Computed values

When antiperovskite MgNi3C is calculated with r²SCAN, the V/N is 10.8 Å³/atom.
When RbNi3S3 in Fmmm is calculated with GGA-PBE, the enthalpy of formation is -0.55 eV per atom.
We ran r²SCAN on CsPd2Pb2 in I4/mmm and found that its V/N is 31.3 Å³/atom.
We ran VASP (PBEsol) on Ni-segregated Σ5(310) grain boundary in Al (two solute atoms) and found that its grain boundary energy per unit area is -0.124 J m⁻², its grain-boundary segregation energy E_seg is -0.549 eV per solute and its dilation perpendicular to the boundary plane is 0.930 angstrom.
When URuAl in P-62m is calculated with r²SCAN, the mass density is 11.01 g cm⁻³, the energy above the lowest-energy combination of other phases is 47 meV atom⁻¹, the cohesive energy is 5.59 eV per atom and the N(EF) is 1.03 per eV per atom.
When the (210) CsCl-type ThTe surface is calculated with GGA-PBE, the γ_surf is 0.92 J m⁻².
We ran r²SCAN on LaYAl2O6 in P21/c and found that its net spin moment is 0.00 μ_B/atom.
We ran r2SCAN+rVV10 on antifluorite Ca2Si and found that its mass density is 1.98 g cm⁻³ and its cohesive energy is 3.63 eV per atom. Experimentally, Ca2Si (PbCl2 type, Pnma) has a density of 2.17 g/cm³.
When beta-NaFeO2-type ZnGeN2 is calculated with HSE06+D3, the theoretical direct band gap is 3.44 eV, the mass density is 6.21 g cm⁻³ and the energy above the lowest-energy combination of other phases is -225 meV atom⁻¹. Measurements on it find a band gap of 3.2 eV.
When MgZr in P-3m1 is calculated with r²SCAN, the V/N is 23.2 Å³/atom.
We ran r2SCAN+rVV10 on Li2TiO3 in C2/m and found that its enthalpy of formation is -2.91 eV per atom. As measured, Li2TiO3 (A) has a formation enthalpy of -1670.7 kJ/mol (298 K).
When the (0001) MgTiO2 surface in P63/mmc is calculated with r²SCAN, the γ_surf is 2.18 J m⁻².
When cubic AlN doped with magnesium to a concentration of 10^15.5 cm⁻³ and grown at 750 °C and anion share 1 is calculated with our DFT code (r2SCAN), the EF(300 K) is 0.321 eV, the base-10 logarithm of the equilibrium solubility in cm⁻³ is 16.43 and the supersaturation expressed as a chemical potential difference is -0.377 eV.
We ran GGA-PBE on shandite-type Ni3Tl2S2 and found that its V/N is 17.9 Å³/atom.
We ran r²SCAN on the (10-14) NaScS2 surface in R-3m and found that its γ_surf is 0.48 J m⁻².
When Cs3As2Cl9 in R3m is calculated with HSE, the theoretical direct band gap is 4.09 eV.
We ran GGA-PBE on LaNb4 in P4/nmm (spin-unpolarized) and found that its theoretical energy band gap is 0.00 eV.
When InAlO3 in Pnma is calculated with r²SCAN, the theoretical energy band gap is 3.21 eV.
We ran r²SCAN on Si6P2S in Pmma and found that its theoretical energy band gap is 0.34 eV.
We ran PET-MAD, by classical dynamics on KBiF4 in I41/amd (element: F, temperature: 800, vacancies: 0) and found that its log10 D*(F) at 800 K (value or upper limit, perfect crystal, universal-potential MD) is -4.81 cm²/s, its log10 of the F-ion conductivity (or its upper bound) at 800 K in the defect-free crystal from MD with a universal machine-learning potential is 0.42 S/cm and its Arrhenius activation energy of F diffusivity in the defect-free lattice from MD with a universal interatomic potential is 0.20 eV.
When HfSeS in P2/m is calculated with HSE, the theoretical direct band gap is 1.48 eV.
When ThNCl in P4/nmm is calculated with r2SCAN+D4, the V/N is 19.3 Å³/atom.
When ZrTaTe4 in Cm is calculated with r2SCAN+rVV10, the theoretical energy band gap is 0.00 eV.
We ran r²SCAN on NaSrMgAg in P4/nmm and found that its net spin moment is 0.00 μ_B/atom.
We ran PBE against the same structure on LaNiIn in P-62m (compare: structure) and found that its energy with respect to the lower-energy polymorph reported for the trial (PBE) is 18 meV atom⁻¹.
When FeCoAs in P-62m is calculated with r²SCAN, the enthalpy of formation is -0.03 eV per atom.
We ran r²SCAN on Na7Lu8CuS16 in Cm and found that its mass density is 5.17 g cm⁻³, its energy above the lowest-energy combination of other phases is 16 meV atom⁻¹ and its cohesive energy is 4.94 eV per atom.
We ran r²SCAN on Ti2CuCd in P4mm and found that its N(EF) is 0.337 per eV per atom.
We ran VASP (PBEsol) on the Σ5(310) symmetric tilt grain boundary of Ir doped with B and found that its grain boundary energy per unit area is 0.545 J m⁻², its segregation energy of the most weakly bound solute is -1.90 eV and its dilation perpendicular to the boundary plane is 0.558 angstrom.
When elpasolite Cs2NaYCl6 is calculated with r²SCAN, the enthalpy of formation is -2.47 eV per atom. In experiments on it, the formation enthalpy is -2400 kJ/mol (ideal cryolite (elpasolite), cubic, single crystal, 298 K, solution calorimetry with thermochemical cycle).
When SmPdZn in P-62m is calculated with r²SCAN, the mass density is 8.81 g cm⁻³, the energy above the lowest-energy combination of other phases is 10 meV atom⁻¹ and the N(EF) is 0.65 per eV per atom.
When BaPdAs in P63/mmc is calculated with r2SCAN+rVV10, the V/N is 25.8 Å³/atom.